Calculated properties

crystal, space group, case, method, remark, result, expt.
Ge4SSeTe2, "C2/m, No. 12", -, PBEsol, doubtful: the gap is so narrow that the bands may be crossed or inverted, computed smallest direct gap 0.083 eV, -
AgZrNO, P4/mmm, at 2.5 GPa, r2SCAN, -, density of states within about 0.2 eV of the Fermi level 0.224 states/eV per atom; mean Fermi velocity 6.205 10⁵ m/s, -
HgScAu, "Cmcm, No. 63", -, MACE-MPA-0 (machine-learned potential), -, shear modulus (Hill average) 29.34 GPa; Young's modulus (Hill average) 78.99 GPa; energy relative to the P-62m structure -53.76 meV/atom; Poisson's ratio (Hill average) 0.346; longitudinal speed of sound in a polycrystal 3.225 km/s; transverse speed of sound in a polycrystal 1.565 km/s, -
Mg2YAsO6, "R3, No. 146", R3 order with 23% unlike pairs, HSE06, -, formation energy -2.53 eV/atom, -
Ge8SiC7, "P3m1, No. 156", at 2 GPa, LAK, -, density of states within about 0.4 eV of the Fermi level 0.221 states/eV per atom, -
Hf4Mn2Fe3Co3, "P-1, No. 2", -, r2SCAN, -, magnetic moment 1.06 μB/atom, -
TiTaRu2Ga4, P4mm, -, HSE06, -, density of states within about 0.2 eV of the Fermi level 0.529 states/eV per atom, -
Nb8Re, I4/mmm, -, r2SCAN+rVV10, -, volume 17.4 Å³/atom, -
In5GaSe6, Cm, -1% biaxial strain in the (001) plane, rev-vdW-DF2, -, volume 28.7 Å³/atom, -
WAs2, I4/mcm, -, PBEsol, without LO-TO splitting, highest zone-center phonon 252 cm-1, -
rhombohedral Bi2Te3, R-3m, +0.8% uniaxial strain along [0001], GFN1-xTB (tight binding), -, volume 30.2 Å³/atom, unstrained Bi2Te3 (R-3m): volume 33.95 Å³/atom (diffraction)
Hf5TiC2N4, "C2/m, No. 12", +0.5% biaxial strain in the (001) plane, r2SCAN, -, lattice constant a 16.60 Å; lattice constant b 3.205 Å; lattice constant c 5.536 Å; density 12.19 g/cm³; mean distance to the nearest neighbour 2.239 Å; shortest distance from C to its first shell of neighbours 2.222 Å, -